Q: What does DFT-PBE give for MoSiC$_{2}$ in P-4m2?
A: The average volume per atom is 12 A^3/atom.

In experiments on PbSe (Fm-3m), the volume is 28.71 Å³/atom (diffraction).
Q: What does DFT-PBEsol give for rocksalt PbSe in Fm-3m?
A: The average volume per atom is 28 A^3/atom.

Measurements on SiC (F-43m) at ambient pressure find a volume of 10.35 Å³/atom (diffraction).
Q: What does DFT-PBEsol give for 3C-SiC in F-43m (at 5 GPa)?
A: The average volume per atom is 10 A^3/atom.

Measurements on InSb (F-43m) find a volume of 33.98 Å³/atom (diffraction).
Task: estimate the DFT-PBEsol result for InSb-I.
Answer: average volume per atom 35 A^3/atom